Simulation summary

PtNi3Ge2Si2 (Amm2, no. 38) by SevenNet-0 (machine-learned potential) -> cell volume per atom 13.3 Å3/atom
MgFe2O3 (C2/m, no. 12), under an applied pressure of 3 GPa by r²SCAN (remark: not the ground state) -> a 5.101 Å, unit-cell parameter b 9.065 Å, length of lattice vector c 2.941 Å, D_calc 5.351 g/cm³, ⟨dNN⟩ 2.093 Å, minimum distance from Fe to its nearest neighbors 2.123 Å
fluorine (C2/m, no. 12), under an applied pressure of 1.5 GPa by PBEsol+D3(BJ) -> cell volume per atom 12.4 Å3/atom
KHg2BSe2S2 (Pmn2_1, no. 31), same cell size and shape as AgHg2BSe2S2 by SevenNet-l3i5 (machine-learned potential) (remark: doubtful: this method may have relaxed the cell to another structure than the given one) -> wavenumber of the lowest-lying optical phonon at the Brillouin zone centre (negative if imaginary) 11.30 1/cm
TaPt2Se2S3Te (Cm) by BEEF-vdW -> electronic density of states near the Fermi level (within about 0.4 eV) 0.316 states/eV per atom, enthalpy of mixing ΔH_mix from the Cm end members TaPt2Se5Te and TaPt2S5Te -29.35 meV/atom
SnWS2Te2 (P3m1) by rVV10 -> cell volume per atom 25.9 Å3/atom
SrIrFeGe2 (I-4m2, no. 119) by HSE -> calculated electronic band gap 0.00 eV
Ti5Pt3 (P-4m2, no. 115) by EAM (force field) -> polycrystalline shear modulus in the Voigt-Reuss-Hill approximation 33.18 GPa, polycrystalline Young's modulus (Hill) 92.83 GPa, C11 258.7 GPa, C12 90.72 GPa, C13 101.5 GPa, C33 273.4 GPa
CdAlGaSe3Te (P1, no. 1), under biaxial strain of +3% in the (100) plane, other dimensions fixed by SOGGA -> strain energy Es 11.61 meV/atom, average in-plane stress (tensile positive) 2.306 GPa
MgVO3 (Cmcm, no. 63), (100) in-plane biaxial strain of -0.8% by GGA-PBEsol (remark: without LO-TO splitting) -> ω_max(Γ) 994 1/cm
zinc(II) oxide (P6_3mc, no. 186) by GGA-PBEsol (remark: doubtful: two programs disagree under PBEsol) -> wavenumber of the lowest-lying optical phonon at the Brillouin zone centre (negative if imaginary) 64.24 1/cm
V2Al3 (C2/m, no. 12), ε_[001] = +2%, uniaxial by HSE -> calculated electronic band gap 0.00 eV
Li2SiSSe2 (Cmc21), on the lattice of Li2GeSSe2 by PET-OMAD-S (machine-learned potential) (remark: without LO-TO splitting) -> ω_max(Γ) 468 1/cm
Mg2SnPb3As4 (Pm, no. 6) by GGA-PBEsol -> cell volume per atom 25.3 Å3/atom
Nb2Co3Ni3 (C222, no. 21) by HSE -> cell volume per atom 12.5 Å3/atom
KNaBa2Br6 (R3, no. 146), (0001) in-plane biaxial strain of +0.75% by PET-OMat-S (machine-learned potential) -> cell volume per atom 41.5 Å3/atom
YScInN3 (Imm2, no. 44), under biaxial strain of -1.5% in the (001) plane, other dimensions fixed by r²SCAN -> calculated lowest direct band-gap energy E_dir 1.879 eV
marcasite-type ruthenium dinitride, ε_[001] = +1.5%, uniaxial by r2SCAN-L -> cell volume per atom 9.2 Å3/atom
cesium azide (P4/mmm, no. 123) by PET-MAD-S 1.6 (machine-learned potential) -> cell volume per atom 22.9 Å3/atom
Ga5N2P2As (R3m, no. 160), same cell size and shape as Al5N2P2As by optB88-vdW -> electronic density of states near the Fermi level (within about 0.2 eV) 0.057 states/eV per atom
WAg2 (Immm) by GGA-PBEsol -> formation enthalpy 0.78 eV atom⁻¹
pyrite-type ruthenium oxide by HSE -> electronic density of states near the Fermi level (within about 0.4 eV) 0.292 states/eV per atom
HfPt5 (Cmmm, no. 65) by MACE-MPA-0 (machine-learned potential) -> wavenumber of the lowest-lying optical phonon at the Brillouin zone centre (negative if imaginary) 81.53 1/cm
TaPt2Se4STe (Cm) by DFT-LDA -> electronic density of states near the Fermi level (within about 0.4 eV) 0.360 states/eV per atom
Hf2WC3 (P-3m1, no. 164) by OFR2 -> electronic density of states near the Fermi level (within about 0.2 eV) 0.231 states/eV per atom
cesium tribromide (P-1, no. 2) by GGA-PBEsol -> formation enthalpy -1.13 eV atom⁻¹; vs lab value: CsBr3 (Pnma): formation enthalpy -432.6 kJ/mol (298.15 K, National Bureau of Standards evaluation of measurements)
HCdOF (Pnma, no. 62) by AM05 -> cell volume per atom 12.2 Å3/atom
NiVF6 (R-3) by r2SCAN+rVV10 (remark: not the ground state) -> cell volume per atom 11.4 Å3/atom
Ca4OS3 (Pmn2_1, no. 31), strained +2.4% in shear between [100] and [010] by PBE0 -> wavenumber of the lowest-lying optical phonon at the Brillouin zone centre (negative if imaginary) 48.04 1/cm
RbNbSe3 (Cmc2_1, no. 36), (001) in-plane biaxial strain of +1% by r2SCANh -> calculated electronic band gap 0.58 eV
As4Se4Br3Cl (Cm) by rVV10 -> formation enthalpy -0.44 eV atom⁻¹
Ca2CuNiIn4 (Amm2, no. 38) by r²SCAN -> formation enthalpy -0.42 eV atom⁻¹